DFT results

Compound; Symmetry; measured; Theory; V/N [Å3/atom]
Mn3SbN; P-4m2, tetragonal; -; r2SCAN meta-GGA; 15
CaTiO3; R-3; CaTiO3 (Pnma): volume 11.17 Å³/atom (diffraction); DFT (PBEsol); 12